Computed values

PBE predicts that the neutral oxygen vacancy in rhombohedral BiFeO3 (30 atoms per supercell) has a cell spin magnetic moment of 0.000 Bohr magnetons and a maximum site-projected spin moment of 3.485 Bohr magnetons.
PBEsol gives orthorhombic ordered ZnSe0.25Te0.75 in Amm2, orthorhombic an E_f of -0.45 eV atom⁻¹.
PBE predicts that zircon-type ScPO4 has a cell volume per atom of 10.8 Å^3/atom. In experiments on it, the volume is 10.43 Å³/atom (diffraction).
PBEsol predicts that indium substituting for cadmium in cubic Li2CdPb in Fm-3m, cubic (1-in-8 replacement) (remark: doubtful: it includes the strain energy of another functional's geometry) has a substitution energy E_sub of -0.16 eV.
PET-MAD-S 1.6+D3(BJ) (machine-learned potential) gives an ultrathin sheet of monoclinic ordered MoS1.5Se0.5 in P21/m, monoclinic (2 ML) a cleavage energy E_cl of 0.48 J m-2.
HSE06 gives a sheet of Ga8Te3SeS4 (remark: doubtful) a conduction band minimum below the vacuum level of 3.55 eV.
SevenNet-l3i5 (machine-learned potential) gives a neutral Cd interstitial in CdMg2ZnO4 in Pm (32-atom cell, from the pure elements) an E_form of 3.15 eV.
HSE06 gives orthorhombic ordered SnS0.5Se0.5 in Pmn21, orthorhombic a calculated minimum direct band gap of 1.481 eV.
WC gives the neutral arsenic vacancy (site 2 of 4) in monoclinic In4AlPAs4 in Cm, monoclinic (30 atoms per supercell) (remark: doubtful) a cell spin magnetic moment of 0.000 Bohr magnetons and a maximum site-projected spin moment of 0.000 Bohr magnetons.
PBE+D3(BJ) gives an ultrathin sheet of monoclinic HfSnS2Se2 in Pm, monoclinic (2 ML) a cleavage energy E_cl of 0.37 J m-2.
WC gives germanium substituting for gallium (site 1 of 2) in monoclinic Ga2Se3 (25% Ge substitution) a calculated max. energy gap near E_F of 0.540 eV and a calculated energy gap between occupied and unoccupied states of 0.000 eV. Measurements on undoped Ga2Se3 (β, Cc) find a band gap of 2.04 eV (77 K, indirect, electroabsorption).
PBE predicts that aluminum substituting for silicon (site 2 of 2) in trigonal WSiC2 in P3m1, trigonal (1-in-8 replacement) has a DOS within ~0.4 eV of E_F of 0.356 states/eV per atom.
vdW-DF2 gives a neutral Si vacancy (site 5 of 7) in SnSi7C8 in Pm (32-atom cell) a calculated max. energy gap near E_F of 1.275 eV and a calculated energy gap between occupied and unoccupied states of 0.480 eV.
r²SCAN gives tetragonal BPS4(100) in I-4, tetragonal (thickness t = 13.2 Å) a mean nearest-neighbour (NN) spacing of 1.940 Å, an extent of the slab's atomic coordinates along the surface normal of 14.23 Å and a minimum atomic pair distance r_min of 1.862 Å.
PW91 predicts that orthorhombic Zn6SeSTe4 in C222, orthorhombic (remark: doubtful: it includes the strain energy of another functional's geometry) has an energy of mixing ΔE_mix (reference states: Zn3STe2 and Zn3SeTe2, both in space group I-4m2) of -0.478 meV atom⁻¹.
r²SCAN gives the neutral oxygen vacancy in rhombohedral MnHfO3 in R3c, rhombohedral (40 atoms per supercell) a cell spin magnetic moment of 0.000 Bohr magnetons and a maximum site-projected spin moment of 3.991 Bohr magnetons.
r²SCAN gives tetragonal CaCo2As2 in I4/mmm, tetragonal (remark: doubtful: it includes the strain energy of another functional's geometry) an E_f of -0.63 eV atom⁻¹.
PBE predicts that trigonal Re2Cr in P-3m1, trigonal (remark: doubtful) has a mean Fermi velocity ⟨v_F⟩ of 4.262 10⁵ m/s.
LDA gives an ultrathin sheet of Hf2ZrS3Se3 a conduction band minimum below the vacuum level of 5.37 eV.
r²SCAN predicts that orthorhombic ThNi(100) in Pnma, orthorhombic (thickness t = 20.8 Å) has a γ_surf of 1.52 J m-2.
PBE predicts that the (001) surface of Rh in Fm-3m (5.7 Å film) has a mean nearest-neighbour (NN) spacing of 2.654 Å, an extent of the slab's atomic coordinates along the surface normal of 3.676 Å and a minimum atomic pair distance r_min of 2.654 Å.
PBE+D3(BJ) predicts that Nb substituting for Hf in HfVS4 in P-3m1 (1 in 4) has an a-axis lattice constant of 3.393 Å, a unit-cell parameter c of 11.17 Å, a doped-site bond distance d_avg, averaged over the 6 nearest neighbours of 2.462 Å and a lattice volume change on a per-atom basis of -2.588 %.
PBE+D3(BJ) predicts that a sheet of MoReS4 in Pmmn (2 layers) has a work function φ of 4.37 eV.
PBEsol predicts that trigonal ordered W0.5Mo0.5N(11-20) in P3m1, trigonal (thickness t = 7.3 Å) has a mean nearest-neighbour (NN) spacing of 1.977 Å, an extent of the slab's atomic coordinates along the surface normal of 6.170 Å and a minimum atomic pair distance r_min of 1.926 Å.
r²SCAN predicts that ThCr2Si2-type BaRu2As2(101) (thickness t = 11.9 Å) (remark: doubtful: it includes the strain energy of another functional's geometry) has a γ_surf of 1.32 J m-2.
PET-OMAD-S (machine-learned potential) gives sulfur substituting for phosphorus in tetragonal Sc2PBr3 in P4/mmm, tetragonal (1-in-4 replacement) a substitution energy E_sub of -1.84 eV.
HSE06@PBE gives the (11-20) surface of ZnSiN2 in P3m1 (13.8 Å film) a conduction band minimum below the vacuum level of 3.70 eV.
PBEsol predicts that rhombohedral Al3BiO6 in R3, rhombohedral has a cell volume per atom of 10.0 Å^3/atom.
PBE predicts that the (10-10) surface of NiAs-type SnCu in P63/mmc (14.2 Å film) (remark: doubtful) has a DOS within ~0.2 eV of E_F of 0.389 states/eV per atom.
GFN1-xTB (tight binding) predicts that orthorhombic Al4P2AsSb in Pmm2, orthorhombic has a Hill-averaged shear modulus G_H of 28.23 GPa, a polycrystalline Young's modulus (Hill) of 74.53 GPa, a maximum phonon frequency at Γ (simulation cell) of 409.2 cm⁻¹, a Poisson's ratio from the Hill-averaged bulk and shear moduli of 0.320, a Vickers hardness (empirical model) of 4.263 GPa and an aggregate compressional wave velocity V_P of 5.580 km s⁻¹.
PBE+D3(BJ) gives monoclinic GeSi2N4(010) in P21/m, monoclinic (thickness t = 4.4 Å) an E_vac − E_VBM of 6.04 eV.
HSE06 predicts that an ultrathin sheet of trigonal ordered SnS0.5Se1.5 in P-3m1, trigonal (1 layer thick) has an E_vac − E_VBM of 6.62 eV.